DFT-r2SCAN predicts that Pb₄Cd₂S₃Se₃ [C2/m, No. 12] (+0.75% uniaxial strain along [010]) (remark: without LO-TO splitting) has a highest zone-center phonon frequency of 210 cm-1.

PET-OMat-S (machine-learned potential) predicts that Pb₃Hg₂Se₃Te₂ [Cm, No. 8] (on the lattice of Cd3Hg2Se3Te2) (remark: without LO-TO splitting) has a highest zone-center phonon frequency of 171 cm-1.

PET-MAD-S 1.6 (machine-learned potential) gives FrNa₄Br₅ [Immm, No. 71] (remark: without LO-TO splitting) a highest zone-center phonon frequency of 179 cm-1.

DFT-HSE06 predicts that IrPtAl₂ [Pmmm, No. 47] (remark: without LO-TO splitting) has a highest zone-center phonon frequency of 413 cm-1.

DFT-PBEsol predicts that Pb₆SnTe₇ [R-3m, No. 166] (remark: without LO-TO splitting) has a highest zone-center phonon frequency of 127 cm-1.

rev-vdW-DF2 predicts that AgHg₂InSe₄ [I-42m, No. 121] (-2% biaxial strain in the (001) plane) (remark: without LO-TO splitting) has a highest zone-center phonon frequency of 195 cm-1.

DFT-r2SCAN gives La₂Ru₂GeSi [P4mm, No. 99] (remark: without LO-TO splitting) a highest zone-center phonon frequency of 338 cm-1.

DFT-r2SCAN predicts that alpha-quartz germanium oxide (+3% biaxial strain in the (0001) plane) (remark: without LO-TO splitting) has a highest zone-center phonon frequency of 950 cm-1. In experiments on unstrained GeO2 (P3121), the highest zone-centre phonon is 960 cm⁻¹ (Raman).

DFT-HSE06 predicts that Ca3Cd2Cu2As4 [P-3m1] (remark: without LO-TO splitting) has a highest zone-center phonon frequency of 240 cm-1.

r²SCAN+rVV10 gives ZrTaSe2Te2 [P3m1] (remark: without LO-TO splitting) a highest zone-center phonon frequency of 262 cm-1.

PET-OMAD-S (machine-learned potential) gives SrCaPt₃Zn [R3m, No. 160] (at 10 GPa) (remark: without LO-TO splitting) a highest zone-center phonon frequency of 275 cm-1.

Stillinger-Weber (force field) gives Cd₃HgZn₃Te₇ [R3m, No. 160] (remark: without LO-TO splitting) a highest zone-center phonon frequency of 267 cm-1.

DFT-PBEsol predicts that MgSiSb₂ [Pna2₁, No. 33] (remark: without LO-TO splitting) has a highest zone-center phonon frequency of 344 cm-1.

DFT-r2SCAN predicts that Ga₂Se₂Te [I4₁md, No. 109] (+1.5% biaxial strain in the (100) plane) (remark: without LO-TO splitting) has a highest zone-center phonon frequency of 282 cm-1.

DFT-PBEsol predicts that YGe₃ [Cmcm, No. 63] (+2.4% biaxial strain in the (010) plane) (remark: without LO-TO splitting) has a highest zone-center phonon frequency of 251 cm-1.

DFT-PBEsol predicts that Gd₃RbK₂S₆ [C2/m, No. 12] (remark: without LO-TO splitting) has a highest zone-center phonon frequency of 261 cm-1.

DFT-HSE06 gives Ba2CuAuO4 [C2/m] (remark: without LO-TO splitting) a highest zone-center phonon frequency of 636 cm-1.

PET-OMAD-S (machine-learned potential) gives Sc3Ir2Cu [P4/mmm] (remark: without LO-TO splitting) a highest zone-center phonon frequency of 299 cm-1.

MACE-MPA-0 (machine-learned potential) gives Ti₃AuAl₂ [P4/mmm, No. 123] (remark: without LO-TO splitting) a highest zone-center phonon frequency of 304 cm-1.

DFT-PBEsol predicts that La3Sn [I4/mmm] (remark: without LO-TO splitting) has a highest zone-center phonon frequency of 113 cm-1.

DFT-PBEsol predicts that EuAg₂Si₂ [I4/mmm, No. 139] (remark: without LO-TO splitting) has a highest zone-center phonon frequency of 450 cm-1.

DFT (LDA) predicts that NiAs-type scandium monotelluride (+2% uniaxial strain along [1-100]) (remark: without LO-TO splitting) has a highest zone-center phonon frequency of 235 cm-1.

DFT-PBEsol predicts that LaPtSb [F-43m] (remark: without LO-TO splitting) has a highest zone-center phonon frequency of 155 cm-1.

PET-OMat-S (machine-learned potential) gives Hf₂WPd [P4/mmm, No. 123] (+4.5% uniaxial strain along [110], other dimensions held) (remark: without LO-TO splitting) a highest zone-center phonon frequency of 161 cm-1.

MACE-MPA-0 (machine-learned potential) gives MoP [P-6m2] (+1.5% shear strain between [11-20] and [1-100]) (remark: without LO-TO splitting) a highest zone-center phonon frequency of 231 cm-1. Experimentally, unstrained MoP (P-6m2) has a highest zone-centre phonon of 409 cm⁻¹ (single crystal, Raman at room temperature).

optPBE-vdW predicts that ordered PbS₀.₅Te₀.₅ [I-42d, No. 122] (remark: without LO-TO splitting) has a highest zone-center phonon frequency of 178 cm-1.

MACE-MPA-0 (machine-learned potential) predicts that Y2ZnIn [P4/mmm] (+2.4% uniaxial strain along [001]) (remark: without LO-TO splitting) has a highest zone-center phonon frequency of 130 cm-1.

DFT-r2SCAN predicts that LaAuSe₂ [C2/m, No. 12] (remark: without LO-TO splitting) has a highest zone-center phonon frequency of 233 cm-1.

DFT-PBEsol gives LuTiAl₆ [P4/mmm, No. 123] (remark: without LO-TO splitting) a highest zone-center phonon frequency of 330 cm-1.

MACE-MPA-0+D3(BJ) (machine-learned potential) gives ordered MgBr₀.₅I₁.₅ [Pm, No. 6] (+3% uniaxial strain along [010]) (remark: without LO-TO splitting) a highest zone-center phonon frequency of 270 cm-1.

DFT-HSE06 gives Au₃InSb₂ [I4/mmm, No. 139] (remark: without LO-TO splitting) a highest zone-center phonon frequency of 150 cm-1.

DFT-r2SCAN predicts that lithium niobate-type zinc metagermanate (+1.8% shear strain between [1-100] and [11-20]) (remark: without LO-TO splitting) has a highest zone-center phonon frequency of 752 cm-1.